Compound	Space group	Functional	Remark	Mean atomic volume [Å3/atom]	measured
LaIr2Ge2	P4/nmm	PBEsol	-	18.4	-
Ba3AsPO2Se6	P3m1	PBEsol	-	27.3	-
Cu₂CeSi₂	I4/mmm	PET-OMat-S (machine-learned potential)	-	16.3	volume = 16.59 Å³/atom (198 K, diffraction)
Sn₃Sc₈GeN₂	Amm2	PET-MAD-S 1.6 (machine-learned potential)	-	19.9	-
Ga₃AlCa₄O₁₀	C2	r²SCAN	-	11.9	-
Mg2RhAu	Fm-3m	PET-OMAD-S (machine-learned potential)	-	15.6	-
Sn₄MnTe₅	I4	r²SCAN	not the ground state	31.2	-
In₃AlMg₂Te₈	C2	PBEsol	-	33.8	-